First-principles data

Crystal, Symmetry, lab value, Method, Result
MgZn₃S₄, "Pm, monoclinic", "Zn0.75Mg0.25S (alloy, P63mc): band gap 3.95 eV (film, 300 K, optical transmission)", DFT-HSE06, theoretical bandgap energy 3.58 eV
LiBiMgO4, Imma, -, r2SCAN shifted to the HSE06 gap, "theoretical E_onset − E_g 0.12 eV; E_onset (direct absorption, α = 10/μm) 3.64 eV; α_dir(589 nm) 0.00 per μm; theoretical maximum power conversion efficiency of a 0.5 μm thick solar cell from direct absorption 7.3 %"
HfZrNbPd, "P4mm, tetragonal", -, DFT-r2SCAN, volume-normalised absorption cross-section of a small spherical particle in water over 400–700 nm 17 μm²/μm³; volume-normalised absorption cross-section of a small spherical particle in water over 700–1350 nm 4.1 μm²/μm³
Ag₂PbThBr₈, "P-1, triclinic", -, r2SCAN+rVV10, average atomic basin volume of silver from Bader analysis 23.4 Å³; average atomic basin volume of lead from Bader analysis 25.5 Å³; average atomic basin volume of thorium from Bader analysis 21.3 Å³; average atomic basin volume of bromine from Bader analysis 36.7 Å³